Ag2Zn(SCN)4 (C2/c): theory against experiment

Volume
- expt.: 19.50 Å³/atom (178 K, diffraction)
- calculated, DFT (r2SCAN): 20.23 Å³/atom
- calculated, DFT (PBEsol): 20.06 Å³/atom
- calculated, PET-OMat-S (machine-learned potential): 22.46 Å³/atom
- calculated, r²SCAN+rVV10: 18.75 Å³/atom